Calculations on Sb2GaP3 [P3m1, no. 156] with GGA-PBE yield a theoretical smallest valence-to-conduction band gap at the same k-point of 0.582 eV.

With GGA-PBEsol, we obtain for HfTaC2 [P4/mmm, no. 123] a cell volume per atom of 12 Å^3/atom.

When unstrained AgAuF4 (I4/mcm) is measured, the volume is 15.12 Å³/atom (diffraction). With PET-OMat-S+D3(BJ) (machine-learned potential), we obtain for silver tetrafluoroaurate (AgAuF4) [I4/mcm, no. 140] (-2% (001) biaxial strain) a cell volume per atom of 15 Å^3/atom.

With rev-vdW-DF2, we obtain for Sb2Ge2Se2S3 [P3m1, no. 156] a ΔH_f of -0.3 eV per atom.

Calculations on Ta2VC3 [C2/c, no. 15] (strained +1.12% in shear between [100] and [010]) with GGA-PBE yield a density of states within about 0.4 eV of the Fermi energy of 0.437 states/eV per atom.

With GGA-PBEsol, we obtain for CoPtAl2 [Pmc21, no. 26] a ΔH_f of -0.6 eV per atom.

With GGA-PBEsol, we obtain for neodymium oxyselenide (Nd2O2Se) [P-3m1, no. 164] a net spin moment of 1.2 μB per atom.

Calculations on gallium(II) sulfide (GaS) [R3m, no. 160] (under uniaxial strain of +2.4% in the [0001] direction) with GGA-PBE yield a directionally averaged hole effective mass (harmonic mean) of 0.459 m_e.

Calculations on TaSi [P63/mmc, no. 194] (pressurized to 3 GPa) with GGA-PBEsol (remark: doubtful) yield an average Fermi velocity of 3.924 10⁵ m/s.

Calculations on BaSrHf2O6 [P4/mmm, no. 123] (+3% (001) biaxial strain) with GGA-PBEsol yield an energy difference ΔE with respect to the unstrained lattice of 28.31 meV/atom and a mean in-plane normal stress in the tension-positive convention of 10.37 GPa.

With GGA-PBE, we obtain for ordered Hf0.25Ti0.75O2 [Immm, no. 71] (under uniaxial strain of +0.75% in the [010] direction) a theoretical smallest valence-to-conduction band gap at the same k-point of 2.140 eV.

With PBE0@PBE, we obtain for zincblende tin carbide a theoretical band-gap energy of 1.8 eV.